DFT results

## V3Cr4 in R-3, -0.5% uniaxial strain along [0001]
r2SCAN meta-GGA results
average volume per atom: 12 Å^3/atom

## MoWO6 in P4/mmm, tetragonal
PET-OMAD-S (machine-learned potential) results
average volume per atom: 14 Å^3/atom

## Pt7Mn in I4/mmm, tetragonal, +0.5% uniaxial strain along [110]
PET-OMat-S (machine-learned potential) results
average volume per atom: 15 Å^3/atom

## C4H12Br6O4Ta2 in P-1
vdW-DF2 results
average volume per atom: 16 Å^3/atom
experiment: volume 14.38 Å³/atom (100 K, diffraction)